DFT results

| compound | space group | theory | result | experiment |
|---|---|---|---|---|
| Gd2Mo2O7 | I41/a | r2SCAN+U | magnetization 1.50 T; energy advantage of parallel spin alignment over the best alternative arrangement 1 meV per magnetic atom | Gd2Mo2O7 (cubic pyrochlore, Fd-3m): saturation moment per atom = 1.436 μB (powder, 2.5 K, magnetisation) |
| VO2(B) | C2/m | DFT-r2SCAN | magnetization 0.34 T; spin polarization ratio at the Fermi energy (absolute value) 100 %; energy advantage of parallel spin alignment over the best alternative arrangement 10 meV per magnetic atom | - |